hexagonal MnNbGe (P-62m, hexagonal) by DFT (LDA) => lattice constant a 6.379 Å, lattice constant c 3.506 Å, density 8.890 g/cm³, mean distance to the nearest neighbour 2.457 Å, shortest distance between two atoms 2.347 Å; vs expt.: a = 6.54, c = 3.631 Å (hexagonal)
trigonal W3ReS6Se2 (P3m1, trigonal) by PBE+D3(BJ) => calculated band gap 0.00 eV
orthorhombic ordered Ta0.5Nb0.5N (Imm2, orthorhombic), (100) surface, 8.9 Å thick film by vdW-DF-C09 => density of states within about 0.2 eV of the Fermi level 0.537 states/eV per atom
Ta2WRu (P4/mmm), (110) surface, 11.2 Å film by WC => work function 4.46 eV
monoclinic Pb6SSe5 (C2/m, monoclinic), (010) surface, 13.1 Å thick film by DFT-PBE => ionization energy 4.74 eV
tetragonal NiPtGeSi (P4mm, tetragonal) by PET-OMat-S (machine-learned potential) => formation energy -0.33 eV/atom
tetragonal KBiS2 (potassium bismuth disulfide) (P4/mmm, tetragonal), (110) surface, 14.8 Å thick film by DFT-PBE => calculated band gap 0.00 eV; vs expt.: bulk KBiS2 (R-3m): band gap 1.55 eV (powder, diffuse reflectance)
tetragonal NiPd2RuGe2 (P4/nmm, tetragonal), (100) surface, 7.3 Å thick film by DFT-PBE => density of states within about 0.2 eV of the Fermi level 0.781 states/eV per atom
monoclinic ordered Ga0.25Al0.75N (Cm, monoclinic), substitutional silicon on the gallium site (Si_Ga) (site 1 of 2), 1 out of 4 by DFT-PBEsol => substitution energy 0.97 eV
NaLiN2O6 (R-3) by DFT-PBEsol => calculated band gap 2.96 eV
monoclinic ordered Hf0.5Ti0.5Se2 (C2/m, monoclinic), 2D sheet, layer count 1 by r²SCAN+D3(BJ) => electron affinity 5.39 eV
GeSi4C (Cm) by PET-MAD-S 1.6 (machine-learned potential) => bulk modulus 109 GPa